Simulation summary

crystal	space group	case	experiment	theory	remark	result
V2WCN2	I4/mmm, no. 139	-	-	PET-OMat-S (machine-learned potential)	-	shear modulus (VRH average) 142.1 GPa; E_VRH 368.0 GPa; highest zone-center phonon frequency of the computed cell 657.9 cm^-1; Poisson's ratio (Hill) 0.295; polycrystalline longitudinal sound velocity 7.168 km s⁻¹; transverse sound velocity vt of the polycrystalline aggregate 3.863 km s⁻¹
NbHfPb2O6	Fm-3m, no. 225	-	-	SevenNet-l3i5 (machine-learned potential)	-	shear modulus (VRH average) 58.25 GPa; E_VRH 156.0 GPa; elastic modulus C11 292.3 GPa; elastic modulus C12 96.37 GPa; elastic modulus C44 40.57 GPa; Poisson's ratio (Hill) 0.339
AlInN2	Pmc21, no. 26	-	-	PET-OMAD-S (machine-learned potential)	-	V/N 12.8 Å³/atom
Al2YLaO6	P-3m1, no. 164	-	-	evGW0@r2SCAN	-	photon energy at which the absorption coefficient reaches 10 μm⁻¹ 6.458 eV; reflectance at 589 nm 8.919 %; real refractive index (589 nm) 1.852; 589 nm extinction coefficient 0.000; real refractive index (193 nm) 2.352; 193 nm extinction coefficient 0.114
TaZr5	P-62m, no. 189	constrained to the Ti5Ta lattice	-	r²SCAN	-	mean nearest-neighbour distance 2.864 Å; average nearest-neighbor distance at the 12-coordinate Zr site 2.917 Å
C13H9NSe	P212121	at 4 GPa	-	MS-PBEl	-	calculated energy band gap 2.36 eV
Co7Fe	Fm-3m, no. 225	(001) in-plane biaxial strain of +2%, no out-of-plane cell relaxation	-	PBEsol	-	magnetization M 1.73 μB per atom
AuLaBaTe3	Cmcm, no. 63	-	-	SevenNet-0 (machine-learned potential)	-	shear modulus (VRH average) 8.71 GPa; E_VRH 23.68 GPa; Poisson's ratio (Hill) 0.359; polycrystalline longitudinal sound velocity 2.419 km s⁻¹; transverse sound velocity vt of the polycrystalline aggregate 1.135 km s⁻¹; θD^el 116.3 K
C12H16Cl2CuN4O8	P-1, no. 2	-	-	rVV10	-	enthalpy of formation -0.17 eV/atom
In3Al9N2	P-3m1, no. 164	-	-	r2SCAN+D3(BJ)	-	average DOS within approximately ±0.4 eV of the Fermi level 0.320 states/eV per atom
15R-ZnS	R3m, no. 160	-	volume 19.85 Å³/atom (15-layer polytype, diffraction)	r²SCAN	-	V/N 19.6 Å³/atom
ZrSc4N5	I4/m, no. 87	(100) plane strained biaxially by +0.5%	-	r²SCAN	-	V/N 11.6 Å³/atom
In2ZnSe4	P-42m, no. 111	-	In2ZnSe4 (phase not stated): smallest direct gap 2.0 eV	r²SCAN	-	calculated Eg (direct) 1.378 eV
In2S2Se	R-3m, no. 166	-	-	RPA@r2SCAN	doubtful: it includes the strain energy of another functional's geometry	enthalpy of formation -0.72 eV/atom
Ti5BSn3	P63/mcm, no. 193	-	-	r²SCAN	-	V/N 17.1 Å³/atom
Pd6GaTe	P4/mmm, no. 123	-	-	r2SCAN+SOC	-	enthalpy of formation -0.33 eV/atom
Ga6Cd4O12S	I-43m, no. 217	-	-	r²SCAN	-	ρ_calc 4.861 g/cm³; mean nearest-neighbour distance 1.934 Å; unit-cell parameter a 9.070 Å; average nearest-neighbor distance at the 3-coordinate Cd site 2.202 Å
Al5NiAgBa	C2/m, no. 12	-0.75% [010] uniaxial strain	-	PBEsol	-	average DOS within approximately ±0.4 eV of the Fermi level 0.325 states/eV per atom; strain energy Es 0.418 meV per atom; longitudinal stress in uniaxial tension (+) or compression (−) -0.863 GPa
WSr2O4	I4/mmm, no. 139	-	-	PBEsol	-	bulk modulus B0 157 GPa
TaBiBa2O6	C2/m, no. 12	+2% [100] uniaxial strain	-	PBEsol	without LO-TO splitting	highest-frequency Γ mode without LO–TO splitting 757 cm^-1
In8CuAuNi2	P422, no. 89	-	-	r2SCAN+rVV10	-	enthalpy of formation -0.14 eV/atom
VTi3C2P2	P-3m1, no. 164	+3.6% [0001] uniaxial strain	-	MACE-MPA-0 (machine-learned potential)	-	V/N 12.2 Å³/atom
2H-GaAs	-	-	GaAs (F-43m): refractive index 3.37 (near infrared)	HSE06	-	photon energy at which the absorption coefficient reaches 10 μm⁻¹ 2.799 eV; reflectance at 589 nm 30.04 %; real refractive index (589 nm) 3.418; 589 nm extinction coefficient 0.155; real refractive index (193 nm) 1.939; 193 nm extinction coefficient 2.917
Mo2Au	I4/mmm	on the lattice of Ta2Au	-	PBEsol+DMFT	-	largest lasting magnetic moment of any d shell in the paramagnetic regime 0.190 Bohr magnetons; maximum instantaneous local moment of a d shell 1.821 Bohr magnetons; quasiparticle mass enhancement factor m*/mb 1.167